Computed values

We ran BLYP on SnCdCu2Se2S2 [No. 42] and found that its computed VBM–CBM gap is 0.00 eV.
We ran PET-OMat-S (machine-learned potential) on InAl2NAs2 [Imm2] (-0.75% biaxial strain in the (100) plane) and found that its V/N is 20.0 Å3/atom.
We ran N12 on SnCdPb4Te6 [No. 164] and found that its V/N is 32.5 Å3/atom.
When PdAgCo8 [No. 12] is calculated with EAM (force field), the Hill shear modulus is 50.99 GPa, the Young's modulus (Voigt–Reuss–Hill average) is 138.9 GPa, the highest zone-center phonon frequency of the computed cell is 283.7 cm^-1, the mixing enthalpy with respect to Immm Co4Pd and Immm Co4Ag is 7.637 meV/atom, the Poisson's ratio (Hill) is 0.362 and the v_L (polycrystal) is 5.045 km s⁻¹.
We ran r2SCAN on PdV5 [No. 65] (in the unit cell of Nb5Pd) (remark: doubtful) and found that its frequency of the lowest Γ-point optical mode (negative values denote imaginary frequencies) is -159.9 cm^-1.
When Cu2SiO3 [No. 36] is calculated with HSE06, the computed minimum vertical band gap is 2.936 eV.
We ran PET-MAD-S 1.6 (machine-learned potential) on Ga5Ti3 [No. 47] and found that its frequency of the lowest Γ-point optical mode (negative values denote imaginary frequencies) is 106.2 cm^-1.
When 2H-vanadium ditelluride is calculated with r2SCAN+rVV10, the V/N is 26.4 Å3/atom. In the lab, VTe2 (C2/m) shows a volume of 24.47 Å³/atom (diffraction).